Calculated properties

BLYP run on rock-salt CrN (Fm-3m) (remark: without LO-TO splitting) finished: highest Γ-point phonon frequency = 503 cm⁻¹ [lab value: CrN (Fm-3m): highest zone-centre phonon 403 cm⁻¹ (film, 300 K, far-infrared ellipsometry)]
optB86b-vdW run on Os2KO6 (Fd-3m) finished: spin magnetic moment of Os = 0.00 μB
PBEsol run on H3PO4 (P21/c) finished: cell parameter a = 5.935 Å, unit-cell parameter b = 4.717 Å, lattice parameter c = 12.114 Å, β = 97.90 °
r²SCAN0 run on rhodochrosite (MnCO3) finished: B0 = 117 GPa [lab value: bulk modulus 107 GPa]
r²SCAN+D3 run on GdK3F6 (P21/c) finished: formation enthalpy = -3.6 eV per atom
vdW-DF-cx run on BiVO8Se2 (P21/c) finished: theoretical lowest direct bandgap = 2.37 eV
LAK run on K2B4O7 (P-1) finished: cell parameter a = 6.482 Å, unit-cell parameter b = 9.576 Å, lattice parameter c = 10.396 Å, unit-cell parameter α = 89.47 °, β = 77.31 °, γ = 78.87 °
vdW-DF3-opt2 run on antifluorite Mg2Ge (Fm-3m) finished: volume per atom = 22 A^3/atom
r²SCAN+D3 run on Ce15B8N25 (R-3c) finished: cell parameter a = 14.164 Å, lattice parameter c = 20.838 Å [lab value: a = 14.5, c = 21.155 Å (diffraction)]
revPBE+D3 run on Mg2Ca (P63/mmc) finished: cell parameter a = 6.112 Å, lattice parameter c = 9.886 Å [lab value: a = 6.239, c = 10.146 Å (hexagonal)]
SCAN run on W2BiSmO9 (Pnma) (remark: 4f levels left out) finished: theoretical lowest direct bandgap = 3.58 eV
vdW-DF-cx run on Nb2Tl4S11 (P-1) finished: theoretical Eg = 1.1 eV
r²SCAN+D3 run on InBa3S4Cl (I4/mcm) finished: cell parameter a = 8.343 Å, lattice parameter c = 14.433 Å [lab value: a = 8.361, c = 14.381 Å (296 K, diffraction)]
HISS run on K2PdSe10 (Pbam), on the r2SCAN+rVV10 structure finished: theoretical Eg = 1.9 eV
revPBE+D3 run on rock-salt SrS (remark: without LO-TO splitting) finished: highest Γ-point phonon frequency = 190 cm⁻¹ [lab value: zone-centre TO phonon 194 cm⁻¹ (NaCl type)]
r²SCANh run on KIO4 (I41/a) finished: volume per atom = 17 A^3/atom [lab value: volume 17.49 Å³/atom (diffraction)]
PBEsol run on rock-salt NaBr (Fm-3m) finished: volume per atom = 26 A^3/atom [lab value: volume 26.64 Å³/atom (diffraction)]
SCAN run on In2Te3 (Imm2) finished: cell parameter a = 4.402 Å, unit-cell parameter b = 13.272 Å, lattice parameter c = 6.304 Å
LAK run on gahnite (Al2ZnO4) finished: shear modulus (isotropic average) = 111 GPa, E (polycrystalline average) = 283 GPa, isotropic Poisson's ratio = 0.276, elastic constant C11 = 305 GPa, elastic constant C12 = 163 GPa, elastic constant C13 = 163 GPa [lab value: shear modulus 95.1 GPa (gahnite, Voigt-Reuss-Hill average, Brillouin scattering), Young's modulus 242 GPa (spinel, ceramic, fully dense), C11 295 GPa (spinel, single crystal, 298 K, Brillouin scattering), C12 163 GPa (spinel, single crystal, 298 K, Brillouin scattering)]
BEEF-vdW run on Gd2Ba3P4S16 (Pbcn) finished: volume per atom = 27 A^3/atom [lab value: volume 24.87 Å³/atom (293 K, diffraction)]
HSEsol run on hexagonal LaBr3 (P63/m) finished: cell parameter a = 7.954 Å, lattice parameter c = 4.453 Å [lab value: a = 7.971, c = 4.522 Å]
RPBE run on CdCl2 (R-3m) (remark: it relaxed far from the starting structure) finished: highest Γ phonon frequency (with NAC) = 211 cm⁻¹
optB86b-vdW run on cubic NbN finished: shear modulus (isotropic average) = 133 GPa, E (polycrystalline average) = 350 GPa, isotropic Poisson's ratio = 0.319, elastic constant C11 = 710 GPa, elastic constant C12 = 128 GPa, elastic constant C13 = 128 GPa [lab value: shear modulus 165 GPa (Voigt average of elastic constants measured by neutron scattering), Young's modulus 400 GPa (sound velocity), Poisson's ratio 0.26 (sound velocity), C11 608 GPa (295 K, neutron scattering), C12 134 GPa (295 K, neutron scattering)]
LAK run on AlB2-type MgB2 (P6/mmm) (remark: the same as without the splitting, since it is a metal in LAK) finished: highest Γ phonon frequency (with NAC) = 720 cm⁻¹